With DFT (PBEsol), we obtain for InAlS3 (P63/mmc, No. 194) ((10-10) plane strained biaxially by -1%) (remark: without LO-TO splitting) a top optical phonon of 448 cm-1.
Calculations on tetragonal germanium(IV) oxide (uniaxial strain ∥ [100]: -0.5%) with DFT (PBEsol) (remark: without LO-TO splitting) yield a top optical phonon of 820 cm-1. Experiment gives unstrained GeO2 (rutile-type, P42/mnm) a highest zone-centre phonon of 873 cm⁻¹ (300 K, micro-Raman spectroscopy).
Calculations on LaCuGe (P-6m2, No. 187) ((0001) plane strained biaxially by +1.5%) with PBEsol+SOC (remark: without LO-TO splitting) yield a top optical phonon of 206 cm-1.
With rVV10, we obtain for C5H9NO3S (P1, No. 1) (remark: without LO-TO splitting) a top optical phonon of 3365 cm-1. Measurements on it find a highest zone-centre phonon of 3390 cm⁻¹ (FTIR).
With DFT (PBEsol), we obtain for TaWCo3Ni3 (Amm2, No. 38) (remark: without LO-TO splitting) a top optical phonon of 299 cm-1.
With SevenNet-l3i5 (machine-learned potential), we obtain for V2Os (P-3m1, No. 164) (remark: without LO-TO splitting) a top optical phonon of 225 cm-1.
Calculations on VRuCoAl (P4mm, No. 99) with PET-OMat-S (machine-learned potential) (remark: without LO-TO splitting) yield a top optical phonon of 384 cm-1.
With EAM (force field), we obtain for Ti5W (P6/mmm, No. 191) (remark: without LO-TO splitting) a top optical phonon of 303 cm-1.
Calculations on Ti2Co4GeAl (P4/mmm, No. 123) with MACE-MPA-0 (machine-learned potential) (remark: without LO-TO splitting) yield a top optical phonon of 346 cm-1.
Calculations on Ta5Mn4Ir (P4/mmm, No. 123) with DFT (PBEsol) (remark: without LO-TO splitting) yield a top optical phonon of 284 cm-1.
Calculations on TiSTe (I212121, No. 24) with MACE-MPA-0 (machine-learned potential) (remark: without LO-TO splitting) yield a top optical phonon of 367 cm-1.
Calculations on Ru6Pd5Ni (Immm, No. 71) with PET-OMat-S (machine-learned potential) (remark: without LO-TO splitting) yield a top optical phonon of 216 cm-1.
Calculations on SbAsSe4 (P-1) with PET-OMAD-S+D3(BJ) (machine-learned potential) (remark: without LO-TO splitting) yield a top optical phonon of 259 cm-1.
Calculations on Zr2FeIn3 (P63/mmc) with MACE-MPA-0 (machine-learned potential) (remark: not the ground state; without LO-TO splitting) yield a top optical phonon of 253 cm-1.
Calculations on OsFeNi4 (Pmmm, No. 47) with MACE-MPA-0 (machine-learned potential) (remark: without LO-TO splitting) yield a top optical phonon of 234 cm-1.
Calculations on Ga2Al4Sb3As3 (P3m1) with GAM (remark: without LO-TO splitting) yield a top optical phonon of 330 cm-1.
With EAM (force field), we obtain for Ta4Pd3Pt (Fmm2) (remark: doubtful: it relaxed to a cell whose proportions differ from the given one's by over 8%; without LO-TO splitting) a top optical phonon of 202 cm-1.
With DFT (PBEsol), we obtain for Sr2CN2F2 (P-3m1) (remark: without LO-TO splitting) a top optical phonon of 2120 cm-1.
Calculations on MnRuFeAl (F-43m, No. 216) with DFT (PBEsol) (remark: not the ground state; without LO-TO splitting) yield a top optical phonon of 363 cm-1.
With r2SCAN+rVV10, we obtain for SnVS2Se2 (P-3m1, No. 164) (remark: without LO-TO splitting) a top optical phonon of 372 cm-1.
Calculations on pentacopper silicide (Cu5Si) (Amm2, No. 38) with PET-MAD-S 1.6 (machine-learned potential) (remark: without LO-TO splitting) yield a top optical phonon of 291 cm-1.
Calculations on MoCo2Al3 (P4/mmm, No. 123) with DFT (PBEsol) (remark: without LO-TO splitting) yield a top optical phonon of 393 cm-1.
Calculations on Cs2CrClBr5 (I4mm, No. 107) with PET-OMat-S (machine-learned potential) (remark: without LO-TO splitting) yield a top optical phonon of 283 cm-1.
With HSE06 hybrid DFT, we obtain for CaNiO (P42/mmc, No. 131) (remark: without LO-TO splitting) a top optical phonon of 731 cm-1.
With DFT (PBEsol), we obtain for Mg2Al2O5 (P63/mmc, No. 194) (remark: without LO-TO splitting) a top optical phonon of 761 cm-1.
Calculations on MnIrCoSn (F-43m, No. 216) with HSE12s (remark: without LO-TO splitting) yield a top optical phonon of 217 cm-1.
Calculations on AlGa2N3 (Cmc21) with DFT (PBEsol) (remark: without LO-TO splitting) yield a top optical phonon of 704 cm-1.
Calculations on Ag3CuSe2 (R-3m, No. 166) with PET-OMAD-S (machine-learned potential) (remark: without LO-TO splitting) yield a top optical phonon of 338 cm-1.
Calculations on LaAsO3 (R3m, No. 160) with PBEsol0+SOC (remark: without LO-TO splitting) yield a top optical phonon of 769 cm-1.
Calculations on CrNi3S4 (P-43m, No. 215) with DFT (PBEsol) (remark: without LO-TO splitting) yield a top optical phonon of 466 cm-1.
Calculations on UIrGa5 (P4/mmm, No. 123) (+1.5% [100] uniaxial strain, lateral dimensions fixed) with SevenNet-0 (machine-learned potential) (remark: without LO-TO splitting) yield a top optical phonon of 216 cm-1.
With PET-OMat-S+D3(BJ) (machine-learned potential), we obtain for C8H28F6N2O4V2 (P-1) (remark: without LO-TO splitting) a top optical phonon of 3192 cm-1.